Simulation summary

When rock-salt calcium sulfide is calculated with PBE+D3(BJ), the effective mass of electrons is 0.41 m0.
We ran r2SCAN on CsHgF3 in Pm-3m, no. 221 (same cell size and shape as CsCdF3) and found that its effective mass of electrons is 0.35 m0.
We ran PBEsol on LiInO2 in I41/amd (+2% biaxial strain in the (001) plane) and found that its effective mass of electrons is 0.30 m0.
We ran PBEsol on cubic zinc sulfide and found that its effective mass of electrons is 0.17 m0. Measurements on it find an electron mass of 0.2 m_e (infrared cyclotron resonance in pulsed fields).
We ran r2SCAN+D3(BJ) on GaAlO3 in R3m, no. 160 (under biaxial strain of +1% in the (0001) plane) and found that its effective mass of electrons is 0.33 m0.
When LaYO3 (lanthanum yttrium oxide) in P3m1, no. 156 (under 1.5 GPa) is calculated with WC, the effective mass of electrons is 1.00 m0.
We ran PBEsol on Al3NP2 in Imm2, no. 44 (remark: doubtful: the gap is so narrow that the bands may be inverted) and found that its effective mass of electrons is 0.34 m0.
When SrGaSiH in P3m1, no. 156 (under biaxial strain of +1% in the (0001) plane) is calculated with PBEsol (remark: doubtful: the gap is so narrow that the bands may be inverted), the effective mass of electrons is 0.28 m0.
When CsAu3Te2 in P-3m1, no. 164 (same cell size and shape as CsAu3Se2) is calculated with r2SCAN, the effective mass of electrons is 0.26 m0.
When Al2AsSb in P-4m2, no. 115 is calculated with PBEsol, the effective mass of electrons is 0.13 m0.
When B3 beryllium telluride is calculated with PBEsol, the effective mass of electrons is 0.34 m0.
When ZnTe (zinc telluride) (under 1.5 GPa) is calculated with LDA, the effective mass of electrons is 0.09 m0. When ZnTe (F-43m) at ambient pressure is measured, the electron mass is 0.13 m_e.
We ran SCAN on MgCdGe2O6 in R3, no. 146 and found that its effective mass of electrons is 0.27 m0.
We ran PBEsol on ScGaN2 in R3m, no. 160 (same cell size and shape as ScInN2) and found that its effective mass of electrons is 0.17 m0.
We ran rSCAN on KLaTe2 in R-3m and found that its effective mass of electrons is 0.58 m0.
We ran PBEsol on CaAlSiH in P3m1, no. 156 ((0001)-plane biaxial strain: -3%, cell clamped out of plane) (remark: doubtful: the gap is so narrow that the bands may be inverted) and found that its effective mass of electrons is 0.40 m0.
We ran PBEsol on AlB2N2P in I-4m2 and found that its effective mass of electrons is 0.33 m0.
We ran GLLB-SC on 3C-SiC in F-43m (+4.5% biaxial strain in the (110) plane) and found that its effective mass of electrons is 0.31 m0. In the lab, unstrained SiC (zincblende, F-43m) shows an electron mass of 0.31 m_e.
We ran PBE+D3(BJ) on zinc-blende boron phosphide in F-43m, no. 216 (+0.8% uniaxial deformation along [001]) and found that its effective mass of electrons is 0.31 m0. Experiment gives unstrained BP (zincblende, F-43m) an electron mass of 0.67 m_e (300 K).
When cubic diamond (carbon) (under biaxial strain of +0.8% in the (001) plane) is calculated with PBE, the effective mass of electrons is 0.40 m0. In experiments on unstrained C (diamond, Fd-3m), the electron mass is 0.386 m_e (single crystal, conductivity, time-resolved cyclotron resonance).
When rock-salt NaF in Fm-3m (-2% uniaxial strain along [110]) is calculated with PBEsol, the effective mass of electrons is 0.56 m0.
We ran LDA on Li2O in Fm-3m (+2% biaxial strain in the (001) plane) and found that its effective mass of electrons is 0.50 m0.
We ran PBE on rock-salt strontium sulfide in Fm-3m, no. 225 (under biaxial strain of +0.75% in the (001) plane) (remark: doubtful) and found that its effective mass of electrons is 0.42 m0.
When YScIn2N4 in P4mm, no. 99 is calculated with LDA, the effective mass of electrons is 0.27 m0.